First-principles data

v2-sregTM predicts that Pt2Ge3Se5 (R-3m) has a calculated band gap of 0.00 eV. PBEsol+DMFT predicts that Y5Nb2O12 (C2/m) has a calculated band gap of 0.00 eV. TASK gives chalcopyrite CdGeAs2 ((100) plane strained biaxially by -3.6%) a calculated band gap of 0.64 eV. Experiment gives unstrained CdGeAs2 (I-42d) a band gap of 0.53 eV. HSE06 gives Ti4InN2S (P-6m2) ((11-20) plane strained biaxially by +1.2%) a calculated band gap of 0.00 eV. HSE06 gives GdAgS2 (I41md) a calculated band gap of 1.91 eV. r2SCAN gives FeNi9Cu2 (P4/mmm) (uniaxial [001] strain of +2.4%, laterally clamped) a calculated band gap of 0.00 eV. HSE06 predicts that MoNbAs3 (C2/m) (-1.6% biaxial strain in the (100) plane) has a calculated band gap of 0.00 eV. DD-r²SCANH gives Li2SiS3 (Cmc21) a calculated band gap of 5.02 eV. GLLB-SC predicts that PtSnSe3 (C2/m) (applied [100]–[010] shear of +5.4%) has a calculated band gap of 1.55 eV. r2SCAN predicts that VSn (I4/mmm) has a calculated band gap of 0.00 eV. r²SCAN50 gives C11H7N (P21) ((001) plane strained biaxially by +2.25%) a calculated band gap of 5.74 eV. HSE06 predicts that RhCo3C (Pm-3m) (on the lattice of RhCo3N) has a calculated band gap of 0.00 eV. HSE12 gives HfNbTaTiC4 (P-1) (-1.6% biaxial strain in the (100) plane) a calculated band gap of 0.00 eV. r²SCAN+D3(BJ) gives C18H10Cl2O2S2 (P-1) (-3.6% [100] uniaxial strain) a calculated band gap of 1.36 eV. In experiments on unstrained C18H10Cl2O2S2 (P-1), the optical gap is 2.08 eV (295 K, optical spectroscopy). PBEsol gives In2Ge2S7 (Fd-3m) (at 6 GPa) a calculated band gap of 0.00 eV. LDA gives Fe2NiB (Pnma) a calculated band gap of 0.00 eV. vdW-DF3-opt2 gives CsKGe2H6 (Pm) a calculated band gap of 2.35 eV. optB88-vdW gives Ca2Pd3AgIn4 (P-4m2) a calculated band gap of 0.00 eV. r²SCAN50 predicts that Ag3AsS4 (Pmn21) (applied [100]–[010] shear of +4.5%) has a calculated band gap of 4.36 eV. HISS predicts that CO2-III (Cmce) has a calculated band gap of 9.33 eV. HSE06 predicts that Al4AsSb3 (I-42m) has a calculated band gap of 1.68 eV. HISS predicts that PbTiH4 (R-3m) has a calculated band gap of 0.00 eV. HSE06 predicts that Ti4MoGeSi2 (Imm2) (-1.2% biaxial strain in the (001) plane) has a calculated band gap of 0.00 eV. HSEsol predicts that CaSn2S3 (I4/mmm) has a calculated band gap of 0.52 eV. LDA gives Sc8AsPBi6 (Immm) ((100) plane strained biaxially by +0.5%) a calculated band gap of 0.00 eV. HSE06 gives Zn3S2Se (P63mc) (at 8 GPa) a calculated band gap of 3.23 eV. HSE06 predicts that Bi3O4Cl (P4/mmm) has a calculated band gap of 2.00 eV. Experiment gives Bi3O4Cl (C2/c) an optical gap of 2.79 eV (at an unstated temperature, on a powder). TASK predicts that ScHfCoNi (F-43m) (applied [001]–[110] shear of +2.25%) has a calculated band gap of 0.00 eV. PBEsol gives In2Al3P5 (R3m) ((0001) plane strained biaxially by +2%) a calculated band gap of 1.14 eV. r2SCAN gives 3R delafossite YCuO2 a calculated band gap of 2.92 eV. In the lab, YCuO2 (phase not stated) shows an optical gap of 3.5 eV. HSE06+D3 gives C14H24Sn2 (C2/m) a calculated band gap of 5.71 eV. HISS+SOC gives Cu9In2Ge (P4/mmm) ((110) plane strained biaxially by +1%) a calculated band gap of 0.00 eV.